Crystal, Space group, Case, Theory, Remark, Result, experimental value
(11-20) BaCd2SbBi surface, P3m1, 7.4 Å thin film, PBE, -, calculated min. direct gap 0.244 eV, -
SbNbSe4, -, "sheet, under +3% of biaxial strain in its plane", PBEsol, -, vacuum work function 5.49 eV, -
NbMoN2, P3m1, "neutral molybdenum antisite on the niobium site (site 2 of 2), 32-atom host supercell", PBE, -, average outward movement of the atoms coordinating the defect site -0.015 Å; maximum host-atom displacement Δr_max 0.071 Å, -
(100) GeSc2Se2Te2 surface, Imm2, 8.4 Å thin film, LDA, doubtful: it includes the strain energy of another functional's geometry, E_surf 0.40 J m-2, -
FeNbSe4, P-6m2, "nickel substituting for iron, 1/4 substitution", LDA, -, density of electronic states g(E) within roughly 0.4 eV on either side of the Fermi level 0.721 states/eV per atom; spin polarization near E_F -16.19 %; net spin magnetization integrated over the cell 5.044 μ_B; maximum local spin moment 1.747 μ_B, -
MgBe2As2, P-3m1, "(11-20) surface, 7.5 Å film", PET-OMAD-S (machine-learned potential), -, E_surf 0.81 J m-2, -
AgAu11In2Sn2, I4/mmm, -, PET-MAD-S 1.6 (machine-learned potential), -, formation energy from the elements -0.03 eV atom⁻¹, -
aluminum nitride (AlN), Fm-3m, -, r²SCAN, -, volume per atom 8.3 Å³ per atom, AlN (P63mc): volume 10.43 Å³/atom (diffraction)
(001) CaBi2 surface, Cmcm, 11.3 Å thin film, LDA, -, density of electronic states g(E) within roughly 0.2 eV on either side of the Fermi level 0.686 states/eV per atom, -
K4AgAuSb2, C2/m, -, PBEsol, -, average electron effective mass 0.32 mₑ, -
GaAs, -, "(10-10) film, about 10 Å thick", HSE06@PBE, -, valence band maximum below the vacuum level 5.24 eV, -
MgAg2Al, Fm-3m, "palladium substituting for silver, 1/16 substitution", PBE, -, density of electronic states g(E) within roughly 0.4 eV on either side of the Fermi level 0.235 states/eV per atom, -
Ru3Ir5, Amm2, "neutral ruthenium vacancy defect (site 1 of 3), 32-atom host supercell", optB88-vdW, -, density of electronic states g(E) within roughly 0.4 eV on either side of the Fermi level 0.991 states/eV per atom, -
r-BN, R3m, "sheet, 3 layers", non-SCC DFTB+LJ (tight binding), -, average electron effective mass 0.54 mₑ, -
Li8CeO6, R-3, -, HSE06, -, calculated widest gap in the density of states around E_F 4.672 eV; calculated highest occupied to lowest unoccupied eigenvalue gap 4.672 eV, -
(11-20) FeNi surface, R-3m, 8.8 Å thin film, PBE, -, calculated E_g 0.00 eV, -
indium monotelluride (InTe), I4/mmm, "phosphorus substituting for tellurium, doped with 6.25% phosphorus and biaxially strained by +1% in the (001) plane", LDA, -, "unit cell dimension a 4.341 Å; unit-cell parameter c 6.027 Å; ⟨d_NN⟩ (dopant site, 6-fold coordination) 2.812 Å; atomic volume change ΔΩ/Ω_0 -0.753 %", -
wurtzite cadmium sulphide, -, "(0001) biaxial strain, ε_∥ = -1.6%", PBE, -, unit cell dimension a 4.133 Å; unit-cell parameter c 6.939 Å, "unstrained CdS (P63mc): a = 4.137, c = 6.716 Å (300 K)"
Ta3NbV2N6, P3, -, PBE, -, volume per atom 10.9 Å³ per atom, -
zirconium dioxide (ZrO2), Pnma, "(001) surface, 14.5 Å thin film", PBEsol, -, E_vac − E_CBM 2.37 eV, ZrO2 (phase not stated): electron affinity 2.07 eV
ordered ZnSe0.25S0.75, P-43m, -, PBE+rVV10L+U, doubtful: it includes the strain energy of another functional's geometry, ΔE_mix vs. F-43m ZnS and F-43m ZnSe 8.571 meV atom⁻¹, -
WMo3S5Se3, Pm, "neutral selenium vacancy defect (next to 2 Mo and 1 W), 24-atom host supercell", PBE+D3(BJ), -, average outward movement of the atoms coordinating the defect site -0.049 Å; maximum host-atom displacement Δr_max 0.060 Å, -
(010) ordered PtGe0.5Si0.5 surface, Pmc2_1, 12.2 Å thin film, PBEsol, -, calculated E_g 0.00 eV, -
KNiPS4, P42/mnm, -, WC, -, calculated widest gap in the density of states around E_F 0.718 eV; calculated highest occupied to lowest unoccupied eigenvalue gap 0.718 eV, -
orthorhombic platinum silicide, Pnma, -, PBE, -, formation energy from the elements -0.64 eV atom⁻¹, formation enthalpy -120 kJ/mol (298.15 K)
AlB2, P6/mmm, "(11-20) surface, 9.0 Å film", SevenNet-0 (machine-learned potential), -, E_surf 1.43 J m-2, -
WMoTe4, Cm, "sheet, 2 layers", PBE0@PBE, -, calculated min. direct gap 2.195 eV, -
W2MoCrN4, P-3m1, "neutral tungsten vacancy defect, 32-atom host supercell", PBEsol, doubtful, density of electronic states g(E) within roughly 0.4 eV on either side of the Fermi level 0.454 states/eV per atom; spin polarization near E_F 4.37 %; net spin magnetization integrated over the cell 0.316 μ_B; maximum local spin moment 1.991 μ_B, -
Co, Fm-3m, "(001) surface, 19.1 Å film", RPBE, -, density of electronic states g(E) within roughly 0.2 eV on either side of the Fermi level 1.122 states/eV per atom; spin polarization near E_F -76.27 %; maximum local spin moment 1.799 μ_B, -
HfSi2N4, Pm, "neutral nitrogen vacancy defect (site 8 of 8), 28-atom host supercell", LDA, doubtful, net spin magnetization integrated over the cell 0.492 μ_B; maximum local spin moment 0.057 μ_B, -
ScSbSTe2, Cm, -, PBE+D3(BJ), -, unit cell dimension a 19.67 Å; lattice constant b 3.972 Å; unit-cell parameter c 7.039 Å; theoretical density 5.532 g/cc; mean nearest-neighbor separation 2.751 Å; cell angle beta (conventional cell) 97.53 °, -
(0001) alpha-quartz silica surface, -, 5.5 Å thin film, PBEsol, -, E_vac − E_CBM 4.83 eV, SiO2 (amorphous): electron affinity 0.9 eV (298 K)